DFT results

Pd<sub>2</sub>Ga<sub>3</sub> [P-3m1] by SCAN (remark: doubtful: it includes the strain energy of another functional's geometry) → ΔE<sub>f</sub> -0.60 eV per atom
NaZnCdGaO<sub>4</sub> [I-4] by r2SCAN+rVV10 (remark: doubtful: it relaxed to a cell whose proportions differ from the given one's by over 8%) → ΔE<sub>f</sub> -1.74 eV per atom
Hf<sub>2</sub>InO [R3m] by r2SCAN+rVV10 → ΔE<sub>f</sub> -1.41 eV per atom
ZrTi2O6 [Cm] by r2SCAN+D3(BJ)-ATM (remark: doubtful: it includes the strain energy of another functional's geometry) → ΔE<sub>f</sub> -3.44 eV per atom
W<sub>2</sub>CrSi<sub>2</sub>C<sub>5</sub> [P3m1] by HSE06 → ΔE<sub>f</sub> 0.40 eV per atom
pyrite-type germanium(IV) oxide by MACE-MPA-0 (machine-learned potential) → ΔE<sub>f</sub> -1.56 eV per atom; vs observed: GeO2 (amorphous): formation enthalpy -128.4 kcal/mol (298 K)
alpha-disodium disulfide by r2SCAN → ΔE<sub>f</sub> -1.02 eV per atom; vs observed: formation enthalpy -397 kJ/mol for Na2S2 (298 K)
TiRu [P4/mmm] by r2SCAN → ΔE<sub>f</sub> -0.85 eV per atom; vs observed: TiRu (Pm-3m): formation enthalpy -154 kJ/mol (calorimetry)
TiSb<sub>2</sub>O<sub>6</sub>F<sub>2</sub> [P-3] by r2SCAN (remark: doubtful: it includes the strain energy of another functional's geometry) → ΔE<sub>f</sub> -1.97 eV per atom
CdZn<sub>3</sub>Se<sub>3</sub>Te [R3m] by PET-OMat-S (machine-learned potential) → ΔE<sub>f</sub> -0.61 eV per atom
Rb2Li2PtO4 [C2/m] by SevenNet-0 (machine-learned potential) → ΔE<sub>f</sub> -1.27 eV per atom
InSbSSe2 [P3m1] by LAK (remark: doubtful: it includes the strain energy of another functional's geometry) → ΔE<sub>f</sub> -0.44 eV per atom